First-principles data

Ti2MoTe2S4 (space group P63/mmc) was studied in r2SCAN+rVV10, where its net magnetic moment μ equals 0.00 Bohr magnetons per atom.

Within r2SCAN+rVV10, gallium aluminum selenide (GaAlSe3) (space group R3m, No. 160) is found to have a bulk elastic modulus of 41 GPa.

Zr5N6 (space group P-3m1) was studied in r2SCAN, where its ΔEf equals -1.79 eV per atom.

sodium tin fluoride (NaSn2F9) (space group P-3c1, No. 165) was studied in r2SCAN, where its mass per unit volume equals 4.12 g/cm³, its energy relative to competing phases equals -8 meV atom⁻¹ and its atomisation energy per atom equals 4.04 eV per atom.

The (010) face of strontium bismuth antimonide (Sr5Bi2Sb2) (space group Cmce, No. 64) was studied in r2SCAN+rVV10, where its γ_surf equals 0.65 J m-2.

Lu2Mg2NiCuBi4 (space group R3m) was studied in HSE06+D3, where its calculated band gap equals 0.00 eV.

Within r2SCAN+rVV10, rhombohedral As2Te3 is found to have an atomic volume of 28.3 Å³ per atom. In the lab, As2Te3 (C2/m) shows a volume of 28.47 Å³/atom (diffraction).

Cd3(BO3)N (space group R3m) was studied in r2SCAN, where its calculated band gap equals 0.62 eV.

Within r2SCAN, 9R-BaO3Si is found to have a self-trapped hole (STH) level above Ev of 1.99 eV, a STH binding energy of 0.56 eV and a depth of the small hole polaron state localised on oxygen of 1.99 eV.

Within r2SCAN, the (111) surface of CeCu4Ag (space group F-43m) (remark: on the Cu side of (111), nearest to Ce and Cu) is found to have an energy of dissociatively adsorbed CH4 with adjacent fragments, using the r²SCAN functional of 0.41 eV.

rubidium scandium sulfide (Rb3Sc8S12) (space group C2/m, No. 12) was studied in r2SCAN, where its bulk elastic modulus equals 65 GPa.

Within HSE06, terbium bismuth oxide (Tb3BiO6) (space group Ia-3, No. 206) (remark: 4f moments left out) is found to have a net magnetic moment μ of 0.00 Bohr magnetons per atom.

Within r2SCAN+rVV10, terbium platinum bromide (Tb6PtBr10) (space group P-1, No. 2) is found to have a mass per unit volume of 6.11 g/cm³ and an energy relative to competing phases of -15 meV atom⁻¹.

O2Si (101) (space group I-42d, No. 122) was studied in r2SCAN (remark: may be polar), where its γ_surf equals 2.53 J m-2. In experiments on O2Si (phase not stated), the mean surface energy is 0.307 J/m² (silica).

Within r2SCAN+rVV10, BaLa3Ga4 (space group Pmmn) is found to have a net magnetic moment μ of 0.02 Bohr magnetons per atom.

Within HSE06, Zn3Ni2F14 (space group R-3) is found to have a calculated min. direct gap of 2.60 eV.